SnPtS4 (P2/m), -1% biaxial strain in the (100) plane by GW (G0W0@PBE) -> calculated band gap 1.7 eV
cubic AlMoTaTi (F$\bar{4}$3m) by PBEsol -> volume 16 Å³ per atom
orthorhombic Ge$_3$SSe$_2$ (Immm) by PET-MAD-S 1.6 (machine-learned potential) -> volume 22 Å³ per atom
tetragonal Ba$_2$SeS (P4/mmm), ε$_{biax}$ = +3.6% in the (001) plane by rev-vdW-DF2 (remark: without LO-TO splitting) -> top optical phonon 160 cm⁻¹
monoclinic AlGaSb$_2$ (Cm) by vdW-DF-cx -> calculated band gap 0.4 eV
cubic AlSc$_3$N$_4$ (P$\bar{4}$3m), -1.5% uniaxial strain parallel to [110] by r2SCAN -> volume 13 Å³ per atom
Bi$_2$NiTe$_4$, 2D slab by PBEsol -> density of states within about 0.2 eV of the Fermi level 0.698 states/eV per atom
monoclinic VNbTa$_2$O$_{10}$ (Pm) by HSEsol -> calculated band gap 2.8 eV
rhombohedral NbLiO$_3$ (R$\bar{3}$), R3 site ordering, fraction of unlike pairs = 57% by PBEsol -> energy of formation -2.6 eV per atom [experimental value: NbLiO3 (R3c): formation enthalpy = -1338 kJ/mol]
monoclinic SnCu$_2$S$_3$, ε$_{biax}$ = +0.8% in the (100) plane by PBEsol -> energy relative to the unstrained cell 0.963 meV/atom, mean in-plane stress, positive in tension 1.128 GPa
Ga3Al3N5P (P3m1), -0.5% uniaxial strain along [1-100] by PET-MAD-S 1.6 (machine-learned potential) -> energy relative to the unstrained cell 0.203 meV/atom, uniaxial stress, positive in tension -1.096 GPa
TaTe2, sheet by PET-OMat-S (machine-learned potential) (remark: without LO-TO splitting) -> top optical phonon 218 cm⁻¹
monoclinic Al$_2$Ga$_2$PAs$_3$ (Cm), -2% uniaxial strain parallel to [100] by PBE+D4 -> hole mass (harmonic mean over directions) 0.200 m_e
tetragonal MoReO$_6$ (P4/mmm), -1% uniaxial strain parallel to [100] by MACE-MPA-0 (machine-learned potential) -> energy relative to the unstrained cell 2.346 meV/atom, uniaxial stress, positive in tension -5.471 GPa
LiPbAs (P42/mmc) by PBEsol -> calculated band gap 0.0 eV
trigonal PbSi$_2$CGe$_2$ (P3m1), in the unit cell of HfSi$_2$CGe$_2$ by PBE -> density of states within about 0.2 eV of the Fermi level 0.265 states/eV per atom
LiCrAsBr (P3m1) by PBE -> mean electron mass 1.00 electron masses
MnVO2S2 (Pm) by PBEsol -> shortest distance from O to its first shell of neighbours 1.766 Å, longest distance from O to its first shell of neighbours 1.967 Å
trigonal ZnCdS$_2$ (P3m1) by PBE -> volume 23 Å³ per atom
orthorhombic Mo$_2$Se$_3$Te (Imm2), +3% equibiaxial strain in (010), other strain components zero by MACE-MPA-0+D3(BJ) (machine-learned potential) -> energy relative to the unstrained cell 20.21 meV/atom, mean in-plane stress, positive in tension 4.600 GPa
Mn3Ge (Pm-3m), on the lattice of Ni3Ge by BLYP -> density of states within about 0.2 eV of the Fermi level 1.055 states/eV per atom, mean Fermi velocity 1.947 10⁵ m/s, spin polarisation near the Fermi level 61.71 %, largest spin moment on one atom 1.708 μB [experimental value: Mn3Ge (P63/mmc): ordered moment = 2.5 μB (for Mn, roughly, at 100 K, by neutron diffraction, on a powder)]
cubic AlRu$_2$Mo (Fm$\bar{3}$m) by PET-OMat-S (machine-learned potential) -> volume 14 Å³ per atom
tetragonal In$_2$SbAs (P$\bar{4}$m2) by PBE -> volume 33 Å³ per atom
ScCu3Se3 (R-3), at 15 GPa by mBJ -> hole mass (harmonic mean over directions) 0.378 m_e
PbCdSe2 (P3m1) by r2SCAN -> energy of formation -0.6 eV per atom
monoclinic Fe$_3$Ru$_3$La$_2$Si$_4$ (P2/m) by PBEsol -> energy of formation -0.6 eV per atom
kyanite (Al$_2$SiO$_5$), +3% [001] uniaxial strain, lateral dimensions fixed by rigid-ion Morse (force field) -> energy relative to the unstrained cell 8.590 meV/atom, uniaxial stress, positive in tension 9.630 GPa
orthorhombic Hf$_2$BiKO$_6$ (Amm2) by GW (G0W0@PBEsol) -> calculated smallest direct gap 5.334 eV
orthorhombic Sb$_2$S$_3$ (Pnma) by HSE06@PBE -> calculated band gap 1.7 eV [experimental value: band gap = 1.72 eV (stibnite)]
tetragonal ZnMgO$_2$ (P4/mmm), +2% [100] uniaxial strain, lateral dimensions fixed by PBE -> mean electron mass 0.25 electron masses
D022 Al$_3$Ta by PBE -> density of states within about 0.2 eV of the Fermi level 0.155 states/eV per atom, mean Fermi velocity 3.441 10⁵ m/s
orthorhombic Si$_5$C$_4$Ge (Imm2), -3% uniaxial strain parallel to [010] by rev-vdW-DF2 -> density of states within about 0.2 eV of the Fermi level 0.071 states/eV per atom